Calculated properties

Q: What does rev-vdW-DF2 give for Zr$_2$CTe$_2$ (space group I4/mmm) (remark: doubtful)?
A: The density of states within about 0.2 eV of the Fermi level is 0.280 states/eV per atom.

Q: What does DFT (r2SCAN) give for Ti$_2$ZrHf$_3$N$_6$ (space group P$\bar{1}$) (under biaxial strain of -1.6% in the (001) plane)?
A: The density of states within about 0.4 eV of the Fermi level is 0.350 states/eV per atom, the energy relative to the unstrained cell is 9.080 meV/atom and the mean in-plane stress, positive in tension is -8.402 GPa.

Q: What does DFT (PBE) give for NiPtCo$_2$Fe$_2$ (space group Amm2) (under biaxial strain of +2% in the (001) plane, other dimensions fixed)?
A: The mean distance to the nearest neighbour is 2.486 Å, the shortest distance from Pt to its first shell of neighbours is 2.681 Å and the longest distance from Pt to its first shell of neighbours is 3.032 Å.

Q: What does DFT (PBEsol) give for Zn$_3$CaO$_4$ (space group R3m) ([11$\bar{2}$0] axis strained uniaxially by -1.2%)?
A: The mean electron effective mass is 0.21 m_e.

Task: estimate the DFT (PBEsol) result for Nb$_2$TaC$_3$ (space group P$\bar{3}$m1).
Answer: formation energy -0.66 eV/atom

Task: estimate the DFT (PBEsol) result for Mn3FeGe4 (space group R3).
Answer: density of states within about 0.2 eV of the Fermi level 0.552 states/eV per atom, spin polarisation near the Fermi level -51.49 % and largest spin moment on one atom 2.089 μB

Task: estimate the DFT-LDA result for Fe$_2$BiTiO$_6$ (space group R3).
Answer: net magnetic moment 0.02 μB/atom

Q: What does PET-OMat-S+D3(BJ) (machine-learned potential) give for wurtzite InP?
A: The volume is 25.6 Å³/atom.
Experiment gives InP (F-43m) a volume of 25.41 Å³/atom (diffraction).